Simulation summary

At the r2SCAN+U level, the (21$\bar{3}$0) facet of Al$_4$BeNiO$_8$ (P6$_3$mc) shows a surface formation energy of 1.95 J m-2.
At the GGA-PBEsol level, N$_2$NbTi (R$\bar{3}$m) shows a ΔE$_f$ of -1.55 eV atom⁻¹.
According to r2SCAN+rVV10, against HSE06's band edges, the H$_\text{i}$ defect in Al$_2$MgSb$_4$Si (I$\bar{4}$) has a donor energy level below the bottom of the conduction band of 0.50 eV, an acceptor ionization energy of 0.49 eV, a distance of the deepest charge transition level from the closer band edge of 0.49 eV and a formation energy of interstitial H⁺ with the Fermi level at the valence band maximum of 1.15 eV.
At the r²SCAN level, AgTe (F$\bar{4}$3m) shows a volume of 30.9 Å^3/atom. Experimentally, AgTe (Pnma) has a volume of 25.74 Å³/atom (diffraction).
At the r2SCAN+rVV10 level, CuNbSe$_2$ (P6$_3$mc) shows a ΔE$_f$ of -0.71 eV atom⁻¹.
At the r²SCAN level, 2H beta-CCuNS shows an incompressibility of 53 GPa.
According to r²SCAN, Ga$_3$Ge$_3$HNa$_4$O$_{13}$ (R3c) has a volume of 15.0 Å^3/atom.
According to r2SCAN+rVV10, InTe2Se (P21/m) has a net spin moment of 0.00 μB/atom.
According to r²SCAN, BCaO$_5$Sb (C2/c) has a ΔE$_f$ of -2.34 eV atom⁻¹.
According to r²SCAN, the (10-10) surface of RuIr (P-6m2) has a surface formation energy of 3.02 J m-2.
According to r²SCAN, Ag2Ir4Sc5Na (P4/mmm, #123) has a volume of 17.9 Å^3/atom.
According to r²SCAN, FeNi$_6$Si (Fm$\bar{3}$m) has a shear modulus of elasticity of 106 GPa and a Young's modulus of 275 GPa.
At the r²SCAN level, Sr3LaH9 (Pm-3m) shows an incompressibility of 43 GPa.
According to r²SCAN, AlGeO$_4$Rb (Pna2$_1$) has a volume of 16.2 Å^3/atom.
At the r2SCAN+rVV10 level, BaCrIKO$_3$ (P4/nmm) shows a mass per unit volume of 4.98 g/cm^3, an energy relative to the most stable decomposition products of 302 meV per atom, a cohesive energy (E$_{coh}$) of 4.56 eV atom⁻¹ and an electronic DOS g(E$_F$) of 0.41 per eV per atom.
According to r²SCAN, the (11$\bar{2}$0) facet of As$_5$Lu$_3$O$_{12}$ (R3) (alternative slab cut) (remark: may be polar) has a surface formation energy of 0.95 J m-2.
At the vdW-DF-cx level, NbSe$_2$ (P6$_3$/mmc) shows a calculated band gap of 0.00 eV. When NbSe2 (P63/mmc) is measured, the band gap is 0 eV (a metal, no gap).
According to r2SCAN+rVV10, AgBi$_2$CuNa$_4$ (C2/m) has a net spin moment of 0.00 μB/atom.
At the r²SCAN level, LiN$_3$Ta$_2$ (Pnma) shows a net spin moment of 0.00 μB/atom.
At the r²SCAN level, MnIr3PtGa3 (I41/amd) (remark: the magnetic order is undecided) shows a net spin moment of 0.00 μB/atom.
According to r2SCAN+rVV10, Ba$_3$OSb$_2$ (Pbam) has an elongation of the equilibrium crystal shape of 1.04, an equilibrium morphology flatness of 1.13, an area-averaged γ of the equilibrium crystal shape (ECS) of 0.68 J m-2, an E$_{form}$ (5 nm NP) of -1.608 eV atom⁻¹ and a sphericity of the Wulff shape of 0.95.
At the r²SCAN level, As$_2$NiRhY$_2$ (Pmmn) shows a net spin moment of 0.00 μB/atom.
According to r²SCAN, Pt3InGe5 (Imm2) has a ΔE$_f$ of -0.34 eV atom⁻¹.
According to GGA-PBEsol, Al$_4$Cs$_2$NiSi$_2$ (I4/mmm) has an incompressibility of 17 GPa.